{"formula": "ordered Tl2Te0.5Se2.5", "sg": "P-1", "xc": "r²SCAN+rVV10", "average volume per atom [Å^3/atom]": 29.7}
{"formula": "rhombohedral GeTe", "xc": "vdW-DF3-opt2", "average volume per atom [Å^3/atom]": 27.4, "expt.": "GeTe (Fm-3m): volume = 27.16 Å³/atom (diffraction)"}
{"formula": "LiBa3Mg", "sg": "Cmcm", "xc": "GGA-PBEsol", "average volume per atom [Å^3/atom]": 43.8}
{"formula": "Ag8Al7IrO16", "sg": "P-3m1", "xc": "r²SCAN", "average volume per atom [Å^3/atom]": 11.3}
{"formula": "α-quartz SiO2", "xc": "r²SCAN+U", "average volume per atom [Å^3/atom]": 12.6, "expt.": "volume = 12.58 Å³/atom (298 K, diffraction)"}
{"formula": "Ti6ZnGa", "sg": "P-6m2", "xc": "r²SCAN", "average volume per atom [Å^3/atom]": 16.8}
{"formula": "RhZr23N12", "sg": "Pmm2", "case": "no spin", "xc": "r²SCAN", "average volume per atom [Å^3/atom]": 15.9}
{"formula": "Sc3Ni2", "sg": "R-3", "xc": "r²SCAN", "average volume per atom [Å^3/atom]": 18.0}